First-principles data

AlGaScN3 (P3m1), [1-100] axis strained uniaxially by +0.5% by PET-OMat-S (machine-learned potential) => volume 10 Å³/atom
MgCdSn2Sb4 (I-4) by B3PW91 => volume 35 Å³/atom
Ir2CoScB2 (Cccm) by DFT (r2SCAN) => volume 12 Å³/atom
ε1-Cu3Ge (Pmmn), -0.5% uniaxial strain along [001] by vdW-DF3-opt1 => volume 12 Å³/atom
In2Ga3N2As3 (Imm2) by hybrid DFT (HSE06) => volume 20 Å³/atom
AgPdYGe2 (I-4m2) by MACE-MPA-0 (machine-learned potential) => volume 19 Å³/atom
ZnNiRuTi (Pmmm) by DFT (PBEsol) => volume 13 Å³/atom
Sn2CdZnP2As2 (C2), [001] axis strained uniaxially by +3% by DFT (r2SCAN) => volume 26 Å³/atom
CeRbS2 (R-3m), [1-100] axis strained uniaxially by +2.4% by DFT (PBEsol) => volume 29 Å³/atom; vs measured: unstrained CeRbS2 (R-3m): volume 29.77 Å³/atom (293 K, diffraction)
Mo4HfSe9Te (P3m1) by r²SCAN+rVV10 => volume 22 Å³/atom
SrAg5 (F-43m), at 2 GPa by DFT (LDA) => volume 19 Å³/atom; vs measured: SrAg5 (P6/mmm) at ambient pressure: volume 21.47 Å³/atom (diffraction)
CdMg4SSe4 (I-4m2) by PET-OMAD-S (machine-learned potential) => volume 26 Å³/atom
CuCsSe (Cmcm), [100] axis strained uniaxially by +2.4% by DFT (r2SCAN) => volume 37 Å³/atom
Ag2Y2Se3S (Cm) by PET-OMAD-S (machine-learned potential) => volume 24 Å³/atom
Y2CuSn (P4/mmm) by DFT (r2SCAN) => volume 24 Å³/atom
LiMgSr2 (P4mm) by rVV10 => volume 36 Å³/atom
GaSc2YN (P4/mmm) by r²SCAN+rVV10 => volume 18 Å³/atom
Ta3S2 (I4/mmm) by vdW-DF-cx => volume 16 Å³/atom; vs measured: Ta3S2 (Aem2): volume 18.05 Å³/atom (diffraction)
TiVWC3 (P-6) by AM05 => volume 10 Å³/atom
ordered Mg0.5Hg1.5La (P4/mmm) by r²SCAN+D3(BJ) => volume 25 Å³/atom
PtGa (Pm-3m) by DFT (PBEsol) => volume 15 Å³/atom
Zn2Si2PAs3 (C2), +3% biaxial strain in the (001) plane by PET-OMat-S (machine-learned potential) => volume 22 Å³/atom
InCd2LiTe4 (I-42m) by DFT (r2SCAN) => volume 34 Å³/atom
Zn2MgRb2Se4 (C2/m) by DFT (r2SCAN) => volume 27 Å³/atom
InAl4P3As2 (R3m) by DFT (PBEsol) => volume 22 Å³/atom
Al2La2Y (Cmmm) by vdW-DF-C09 => volume 29 Å³/atom
GaNb4C2P (P-6m2) by TM => volume 14 Å³/atom
SnAuLa (P63/mmc) by WC => volume 26 Å³/atom
HfCs2Cl4Br2 (I4/mmm) by DFT (r2SCAN) => volume 34 Å³/atom
AgPt2S3 (P-3m1) by MACE-MPA-0 (machine-learned potential) => volume 19 Å³/atom
Nb5TaC6 (P-6) by PET-OMAD-S (machine-learned potential) => volume 12 Å³/atom
In2B3AsBi4 (R3m) by HSE12s => volume 24 Å³/atom